First-principles data

DFT (PBEsol) gives the (001) rock-salt indium monotelluride surface (9.2 Å slab) a WF of 4.41 eV. DFT (PBE) predicts that the (11-20) PtPdSi4 surface in R-3m, #166 (6.5 Å slab) has a WF of 4.69 eV. When Rh (phase not stated) is measured, the work function is 4.8 eV (polycrystal, from Richardson plot, thermionic emission). DFT (PBE) predicts that the (0001) hcp rhodium surface (13.2 Å slab) has a WF of 5.19 eV. DFT (PBE) predicts that a (100) film of Zr2Zn (thickness of about 8 Å, with substitution of the outermost Zn by Cd) has a WF of 3.44 eV. DFT (PBEsol) gives the (001) monoclinic nickel diphosphide surface (14.5 Å slab) a WF of 5.04 eV. DFT (PBEsol) gives the (11-20) surface of RuRh in R-3m (6.7 Å film) a WF of 4.48 eV. DFT (PBEsol) gives a (001) film of niobium carbide (around 11 Å in thickness) a WF of 3.78 eV. r2SCAN+SOC gives a sheet of 1T-TiSSe (number of layers: 3) a WF of 5.59 eV. DFT (PBE) predicts that lead substituting for bismuth (Pb(Bi)) (site 2 of 2) in a sheet of ScBi2SbTe6 (site fraction 1/4) (remark: doubtful) has a WF of 4.89 eV. DFT (PBEsol) gives the (110) L10 iron platinum surface (11.4 Å slab) a WF of 5.07 eV. Measurements on Hf (hcp, P63/mmc) find a work function of 3.9 eV (photoemission). DFT (PBE) predicts that the (0001) hafnium surface in P6/mmm, #191 (10.1 Å slab) has a WF of 3.19 eV. DFT (PBEsol) gives a sheet of NbSSe (remark: doubtful) a WF of 5.88 eV. As measured, MnO2 (β, P42/mnm) has a work function of 5.38 eV (pyrolytic, high vacuum after heat treatment). DFT (PBEsol) gives the (100) beta-manganese dioxide surface (6.7 Å slab) (remark: not the ground state) a WF of 6.88 eV. Experimentally, Y (hcp, P63/mmc) has a work function of 3.1 eV (polycrystal). WC predicts that the (0001) hexagonal close-packed yttrium surface (11.1 Å slab) has a WF of 3.30 eV. When C (graphene, P63/mmc) is measured, the work function is 4.6 eV (monolayer). DFT-LDA gives a sheet of rhombohedral graphite (C) in R-3m (3 layers) (remark: doubtful) a WF of 4.51 eV. DFT (PBEsol) predicts that a (001) slab of cattierite (cobalt disulfide) (8.1 Å slab) has a WF of 4.87 eV.